r2SCAN gives CuMnO(SO4) (space group C2/c) a maximum local moment m_max of 3.98 μB, a net magnetization of 0.51 T, a Fermi-level spin polarization magnitude of 100 % and an energy change from FM to the most stable non-FM ordering of 7 meV per magnetic atom. r2SCAN predicts that orthorhombic CsFeMnN2 (space group Cmme, no. 67) has a maximum local moment m_max of 3.22 μB, a net magnetization of 0.00 T and an energy change from FM to the most stable non-FM ordering of -572 meV per magnetic atom. PBE predicts that Eu2MgZn (space group Fm-3m) has a formation energy of -0.2 eV per atom. r2SCAN gives monoclinic Cr3KS4Se (space group C2/m, no. 12) a D_calc of 3.71 g/cm3, an energy relative to competing phases of 30 meV/atom and a crystal binding energy relative to isolated atoms of 3.96 eV per atom. PBE predicts that orthorhombic H2Mg (space group Pnma, no. 62) has an atomic volume of 8 Å3/atom. Experiment gives H2Mg (P42/mnm) a volume of 10.27 Å³/atom (diffraction). r2SCAN predicts that triclinic Cs2FKO (space group P-1, no. 2) has an atomic volume of 28 Å3/atom. HSE06 predicts that Ba3Ho2O6 (space group Cmcm) (remark: 4f levels left out) has a calculated energy band gap of 4.0 eV. r2SCAN predicts that cubic Ag6LuNaO8 (space group Pm-3, no. 200) has a first-stage gravimetric O2 release capacity of 1.6 %. r2SCAN predicts that AgGaTe2 (space group P41212) has a magnetic moment of 0.0 μB/atom. r2SCAN gives Sc2Co (space group I4/mcm) (no spin) a formation energy of -0.1 eV per atom. When Sc2Co (I4/mcm) is measured, the formation enthalpy is -80.2 kJ/mol, or -0.277 eV per atom (give or take 0.02, by direct synthesis calorimetry). PBE gives HoTiTa3C5 (space group R3m) (no spin) (remark: 4f levels left out) a calculated energy band gap of 0.0 eV. r2SCAN+rVV10 predicts that rhombohedral Br3CoK (space group R-3c, no. 167) has a formation energy of -1.1 eV per atom. r2SCAN gives monoclinic Cs2GeSi (space group C2/c, no. 15) a formation energy of -0.2 eV per atom. r2SCAN predicts that cubic Al4LaSr (space group F-43m, no. 216) has an atomic volume of 23 Å3/atom. B3LYP predicts that rhombohedral F3Rb (space group R-3m, no. 166) has a magnetic moment of 0.0 μB/atom. r2SCAN+rVV10 gives rhombohedral C2K2O6Sr (space group R-3m, no. 166) a D_calc of 2.96 g/cm3, an energy relative to competing phases of 16 meV/atom and a crystal binding energy relative to isolated atoms of 5.49 eV per atom.